half-Heusler ErPtSb
functional: r²SCAN
Er 5d PDOS per atom integrated over occupied states: 2.2
Er 5d-band center vs. VBM (occupied states): -3.20 eV
Pt 5d PDOS per atom integrated over occupied states: 9.0
Pt 5d-band center vs. VBM (occupied states): -3.99 eV
Sb 5s PDOS per atom integrated over occupied states: 1.5
Sb 5s-band center vs. VBM (occupied states): -10.30 eV

TiTaNbRh (F-43m)
functional: r²SCAN
nearest-neighbour Ta–Nb distance: 2.76 angstrom
nearest-neighbour Ti–Nb distance: 2.76 angstrom
nearest-neighbour Ti–Rh distance: 2.76 angstrom

Ba8Bi4OF2 (I4/mmm)
functional: r2SCAN+rVV10
ΔHf: -2.0 eV/atom

Ca2MgRh5B2 (P4/mbm)
functional: r²SCAN
abs. cross section per particle volume (small sphere in water, 400–700 nm): 22 μm²/μm³
abs. cross section per particle volume (small sphere in water, 700–1350 nm): 6.6 μm²/μm³

FeCo (Fd-3m)
functional: r²SCAN
incompressibility: 198 GPa
measured: FeCo (Pm-3m): bulk modulus 188 GPa (300 K)

Hf5Co2Au (I4/mcm)
functional: r²SCAN
nearest-neighbour Hf–Co distance: 2.60 angstrom
nearest-neighbour Hf–Au distance: 2.85 angstrom

ScMgZr6 (Amm2)
functional: r²SCAN
shortest Zr–Zr distance: 3.14 angstrom
nearest-neighbour Sc–Mg distance: 3.16 angstrom

C28H26FeN4O18 (P-1)
functional: r2SCAN+rVV10
net spin moment: 0.1 μB/atom